Crystal  Symmetry  System  Method  Remark  Result  experimental value
Cr3NbTi2N6  P3m1  neutral Cr vacancy (site 2 of 3), 48-atom cell, from the pure elements  r2SCAN  doubtful: the cells may differ in a second way, such as a distortion that only some of them made, so their differences needn't come from the stated change  defect formation enthalpy ΔH_f 1.71 eV  -
CaCu2In  Pmma  -  PBEsol  -  E_f -0.25 eV per atom  -
CaBSi  P-6m2  (11-20) surface, 10.6 Å film  r²SCAN+rVV10  -  WF 3.47 eV  -
Fe3Si4 (010)  C2/m  3.6 Å film  LDA+SOC  doubtful: it includes the strain energy of another functional's geometry  E_surf 2.26 J/m2  -
ZrPt6Sn  P4/mmm  W substituting for Zr, 1 in 4  r²SCAN+SOC  -  D(E) averaged from about 0.4 eV below to about 0.4 eV above E_F 0.413 states/eV per atom  -
Cd2HgS2Te  I-4m2  -  r²SCAN+D4  -  cell volume per atom 28.3 Å³ per atom  -
LiZrPtGa  F-43m  -  HSE12  -  electron band mass 1.41 m_0  -
Pd2Bi  P-62m  (10-10) surface, 13.3 Å film  r²SCAN+SOC  -  D(E) averaged from about 0.2 eV below to about 0.2 eV above E_F 0.455 states/eV per atom  -
Cr2B  I4/mcm  -  HSE06  -  D(E) averaged from about 0.4 eV below to about 0.4 eV above E_F 0.428 states/eV per atom  -
WRh2Co  Ama2  neutral W_{Co} defect, 32-atom cell  HSE06  -  D(E) averaged from about 0.4 eV below to about 0.4 eV above E_F 0.389 states/eV per atom; DOS spin polarization near E_F 4.70 %; largest on-site spin moment 1.989 Bohr magnetons  -
BaPdO3 (100)  C2/m  14.6 Å film  PBEsol  -  electron affinity 2.44 eV  -
LaPdSi  I4_1md  -  PBEsol  -  bulk modulus B 103 GPa  -
Hf4AuGeN2  P-6m2  As_{Au} defect, 1 in 4  PBEsol  -  substitutional energy -0.24 eV  -
Nb2Al3Pt3  Pmmn  -  r2SCAN  -  calculated energy gap 0.00 eV  -
WTiO4 (100)  P2_12_12  9.3 Å film  r2SCAN  -  VBM depth below vacuum 5.49 eV  -
MnSe  P63/mmc  -  PBEsol  not the ground state  a-axis lattice constant 3.759 Å; cell length c 5.656 Å; volumetric mass density 6.427 g/cm³; mean nearest-neighbour distance 2.590 Å; minimum atomic pair distance r_min 2.590 Å  MnSe (cubic, Fm-3m): density 5.59 g/cm³ (288 K)
MnCo2Al  Fm-3m  Zn_{Mn} defect, 1 in 8  WC  -  D(E) averaged from about 0.4 eV below to about 0.4 eV above E_F 0.797 states/eV per atom; DOS spin polarization near E_F 46.14 %; total spin moment per cell 28.42 Bohr magnetons; largest on-site spin moment 2.636 Bohr magnetons  -
MgPtAl5  P4/mmm  -  OFR2  -  D(E) averaged from about 0.4 eV below to about 0.4 eV above E_F 0.332 states/eV per atom  -
Fe5Ge3  Im-3m  -  PET-OMat-S (machine-learned potential)  -  Poisson's ratio from the Hill-averaged bulk and shear moduli 0.312; longitudinal wave speed c_L in a polycrystal 5.811 km/s; transverse wave speed c_T in a polycrystalline solid 3.039 km/s; Debye temperature Θ_D from the average sound velocity 446.7 K  -
Ba2Sr2PBr5  Immm  -  r2SCAN  doubtful  hole conductivity effective mass (directional harmonic mean) 0.995 m_0  -
Sr2Ag  C2/m  K_{Sr} defect (3-fold site), 1 in 24  r²SCAN+SOC  -  D(E) averaged from about 0.4 eV below to about 0.4 eV above E_F 0.773 states/eV per atom  -
sodium zinc arsenate (100)  I-4  7.7 Å film  LDA  -  VBM depth below vacuum 7.13 eV  -
wurtzite gallium(III) antimonide  -  -  B3LYP  -  calculated energy gap 0.91 eV  GaSb (P63mc): band gap 0.84 eV (nanostructure, monochromated valence EELS onset)
PtNb2S4Se2  C2/m  -  LDA  -  E_f -1.03 eV per atom  -